First-principles data

Formula; Symmetry; System; measured; Theory; Remark; Result
Cu2MnAlSe4; I-4; -; -; r²SCAN; -; "maximum atomic magnetic moment μ_max 4.12 μB; saturation magnetization 0.27 T; absolute DOS spin polarization at EF 100 %; E(lowest non-FM order) − E(FM) 59 meV per magnetic atom"
Ba2ZnSe3; Pnma; -; -; strained cells' stresses (r2SCAN+rVV10); -; P-wave modulus (AMSET input) 74 GPa
MgTiF6; Fm-3m; -; -; PBE0; -; "calculated minimum vertical gap between the valence and conduction bands 7.74 eV; ρ 2.71 g/cm³; energy relative to competing phases -73 meV per atom"
Mn4Fe2Ga3; P-3m1; (01-12) surface; -; r²SCAN; -; surface energy per unit area 1.5 J m-2
Rh₂NbGa; Fm3̄m, #225; -; -; r²SCAN; -; net spin moment 0.3 μB per atom
CuMn₂O₅; C2/c, #15; -; -; r2SCAN+U; -; calculated minimum vertical gap between the valence and conduction bands 1.03 eV
Fe₅Pd; P4/mmm, #123; -; -; r²SCAN; the magnetic order is undecided; "maximum atomic magnetic moment μ_max 3.15 μB; saturation magnetization 2.26 T; absolute DOS spin polarization at EF 60 %; E(lowest non-FM order) − E(FM) 4 meV per magnetic atom"
SrGa₄Se₇; Pc, #7; temperature: 900, bands: hse06, carriers: holes, doping: 19; -; AMSET without the carriers' screening of phonons (r2SCAN's bands fitted to HSE06's, with spin-orbit coupling); -; "μp at 900 K from AMSET 1 cm2/V·s; AMSET hole mobility along the second-best axis at 900 K 0.0 cm2/V·s; relative contribution of polar optical phonons to hole scattering in the pure crystal at 900 K 96 %; inverse hole lifetime due to polar phonons in the impurity-free crystal at 900 K 787.3 per ps; AMSET carrier mobility at a p-type doping level of 10¹⁹ cm⁻³ and T = 900 K 1 cm2/V·s; AMSET electrical conductivity at 900 K for a hole concentration of 10¹⁹ cm⁻³ 1 S/cm"
Na₅Ag₂Tl₅; R3̄m, #166; -; -; r²SCAN; -; "shear modulus 9 GPa; elastic modulus 24 GPa"
Mg4NiIn; Immm; -; -; the RPA on formation and cohesion (on r2SCAN's orbitals); -; E_coh (RPA) 2.15 eV/atom
SrV₄O₉; P4/n, #85; -; volume 13.19 Å³/atom (diffraction); r2SCAN+U; -; V/N 13 Å³ per atom
Bi2WO6; Aea2; temperature: 300; -; r²SCAN; -; "lattice thermal conductivity along the most conductive direction at room temperature (BTE, r2SCAN) 2.39 W m-1 K-1; mean κ_lat at room temperature with no phonon–isotope scattering (r2SCAN phonon BTE) 1.97 W m-1 K-1; proportion of heat-carrying phonon scattering due to four-phonon interactions in an r2SCAN BTE calculation at room temperature 11.4 %; phonon mean free path at which the normalized cumulative κL reaches 0.5 (BTE with r2SCAN, T = 300 K) 3.1 nm; aa component of the lattice thermal conductivity tensor at room temperature (BTE with r2SCAN force constants) 2.29 W m-1 K-1; κph(300 K) parallel to b from the Peierls–Boltzmann equation at the r²SCAN level 1.22 W m-1 K-1"
Ti₃Tl; I4/mmm, #139; -; -; r²SCAN; -; "maximum atomic magnetic moment μ_max 0.81 μB; saturation magnetization 0.00 T; absolute DOS spin polarization at EF 0.00 %"
Li2MgSi; P-43m; -; -; Boltzmann equation in r2SCAN; -; "ratio of coherence conductivity κc to total lattice thermal conductivity κL at room temperature (BTE with the r2SCAN functional) 21.95 %; ratio of κL in the most conductive direction to that in the least conductive at room temperature (Boltzmann transport, r²SCAN) 1.00; r2SCAN BTE phonon thermal conductivity κph in the direction of poorest heat conduction at room temperature 3.50 W m-1 K-1; mean relative phonon linewidth at room temperature (r2SCAN) 4.1 %; direction-averaged lattice contribution to the thermal conductivity at room temperature from Boltzmann transport theory at the r2SCAN level 3.50 W m-1 K-1"
AlAsO₃; R3̄, #148; -; -; r2SCAN0, of the electrons alone, at long wavelengths; -; "birefringence Δn 0.113; real part of the refractive index 1.717"
Sc₂SiSe; I4₁/amd, #141; -; -; Meep, on r2SCAN; -; "wire-grid polarisation extinction ratio for 193 nm light 23.6 dB; wire-grid transmittance T at λ = 193 nm 28 %"